DFT results

Task: estimate the revTPSS result for Tl2Hg3Se4 (C2/c).
Answer: cell parameter a 12.051 angstrom, b-axis lattice constant 6.978 angstrom, c 13.243 angstrom and unit-cell angle β 116.48 degrees

When RbCu2VS4 (Ama2) is measured, a = 7.382, b = 18.187, c = 5.413 Å (293 K, diffraction, on the paper's own axes).
Task: estimate the optB88-vdW result for RbCu2VS4 (Ama2).
Answer: cell parameter a 7.366 angstrom, b-axis lattice constant 18.172 angstrom and c 5.418 angstrom

Measurements on TlCl (Pm-3m) find a = 3.834 Å (CsCl type, 298 K).
Task: estimate the r²SCANh result for TlCl (Pm-3m).
Answer: cell parameter a 3.839 angstrom

As measured, SrMn2As2 (P-3m1) has a = 4.306, c = 7.315 Å (X-ray diffraction).
Task: estimate the GGA-PBEsol result for SrMn2As2 (P-3m1).
Answer: cell parameter a 4.114 angstrom and c 7.175 angstrom

Measurements on ScIr2 (Fd-3m) find a = 7.347 Å (C15).
Task: estimate the HSE result for C15 ScIr2 (Fd-3m).
Answer: cell parameter a 7.343 angstrom

Q: What does r²SCAN+rVV10 give for CuHg(SeO3)2 (P21/c)?
A: The cell parameter a is 7.541 angstrom, the b-axis lattice constant is 10.281 angstrom, the c is 7.411 angstrom and the unit-cell angle β is 94.38 degrees.

When Pd2ZrGa (Fm-3m) is measured, a = 6.375 Å (polycrystal, powder XRD).
Task: estimate the optB88-vdW result for Pd2ZrGa (Fm-3m).
Answer: cell parameter a 6.454 angstrom

Q: What does LDA give for BaLa2In2S7 (Pbam)?
A: The cell parameter a is 11.367 angstrom, the b-axis lattice constant is 12.129 angstrom and the c is 4.014 angstrom.

Experiment gives Cs2Hg6S7 (P42nm) a = 13.958, c = 4.159 Å (tetragonal).
Task: estimate the HSEsol result for Cs2Hg6S7 (P42nm).
Answer: cell parameter a 13.944 angstrom and c 4.149 angstrom

Experimentally, CaSiN2 (Pbca) has a = 5.123, b = 10.207, c = 14.823 Å (150 K, X-ray diffraction, on the paper's own axes).
Task: estimate the revTPSS result for CaSiN2 (Pbca).
Answer: cell parameter a 5.110 angstrom, b-axis lattice constant 10.183 angstrom and c 14.900 angstrom

In experiments on Ca2Fe2O5 (Pnma), a = 5.425, b = 14.769, c = 5.598 Å (diffraction, on the paper's own axes).
Q: What does vdW-DF3-opt2 give for Ca2Fe2O5 (Pnma)?
A: The cell parameter a is 5.416 angstrom, the b-axis lattice constant is 14.676 angstrom and the c is 5.535 angstrom.

Measurements on PbB4O7 (Pmn21) find a = 10.86, b = 4.463, c = 4.251 Å (293 K, diffraction, on the paper's own axes).
Q: What does r²SCAN+D4 give for PbB4O7 (Pmn21)?
A: The cell parameter a is 10.825 angstrom, the b-axis lattice constant is 4.448 angstrom and the c is 4.238 angstrom.

As measured, Nd2CuO4 (I4/mmm) has a = 3.944 Å (tetragonal).
Q: What does MS2 give for T′-Nd2CuO4?
A: The cell parameter a is 3.934 angstrom and the c is 12.183 angstrom.

Task: estimate the HSE06+D3 result for TaCl5 (C2/m).
Answer: cell parameter a 18.230 angstrom, b-axis lattice constant 17.749 angstrom, c 5.808 angstrom and unit-cell angle β 90.58 degrees

In the lab, Zr2Ag (I4/mmm) shows a = 3.246, c = 12.004 Å (X-ray powder diffraction).
Q: What does GGA-PBEsol give for Zr2Ag (I4/mmm)?
A: The cell parameter a is 3.211 angstrom and the c is 11.966 angstrom.

Experimentally, AlN (F-43m) has a = 4.38 Å (zincblende, 298 K).
Task: estimate the PBE+D3 result for 3C-AlN.
Answer: cell parameter a 4.372 angstrom

In experiments on YMg (Pm-3m), a = 3.796 Å (experiment quoted from Pearson's Handbook).
Task: estimate the BEEF-vdW result for CsCl-type YMg.
Answer: cell parameter a 3.804 angstrom

In the lab, Na2SiO3 (Cmc21) shows a = 10.43, b = 6.02, c = 4.81 Å (diffraction, on the paper's own axes).
Q: What does HSE give for Na2SiO3 (Cmc21)?
A: The cell parameter a is 10.530 angstrom, the b-axis lattice constant is 6.089 angstrom and the c is 4.819 angstrom.

When Zn2Te3O8 (C2/c) is measured, a = 12.673 Å (powder X-ray diffraction, on the paper's own axes).
Task: estimate the revPBE result for Zn2Te3O8 (C2/c) (remark: it relaxed far from the starting structure).
Answer: cell parameter a 14.469 angstrom, b-axis lattice constant 5.208 angstrom, c 12.804 angstrom and unit-cell angle β 100.85 degrees

In the lab, SrB6 (Pm-3m) shows a = 4.19 Å (cubic hexaboride).
Task: estimate the SCAN result for SrB6 (Pm-3m).
Answer: cell parameter a 4.175 angstrom

In the lab, K2Hg3Sn2S8 (Aea2) shows a = 19.563, b = 9.853, c = 8.467 Å (single crystal, single-crystal X-ray diffraction, on the paper's own axes).
Task: estimate the PBE0 result for K2Hg3Sn2S8 (Aea2).
Answer: cell parameter a 19.882 angstrom, b-axis lattice constant 9.970 angstrom and c 8.798 angstrom

In the lab, LaOBr (P4/nmm) shows a = 4.14, c = 7.36 Å (PbFCl type).
Q: What does GGA-PBEsol give for LaOBr (P4/nmm)?
A: The cell parameter a is 4.111 angstrom and the c is 7.356 angstrom.

Measurements on LaFe4Sb12 (Im-3) find a = 9.139 Å.
Q: What does HSEsol give for LaFe4Sb12 (Im-3)?
A: The cell parameter a is 9.120 angstrom.

Experiment gives Ag3VO4 (C2/c) a = 10.188, b = 4.975, c = 10.201 Å (single crystal, 153 K, single-crystal X-ray diffraction, on the paper's own axes).
Task: estimate the r²SCAN result for α-Ag3VO4.
Answer: cell parameter a 10.086 angstrom, c 10.208 angstrom and unit-cell angle β 115.71 degrees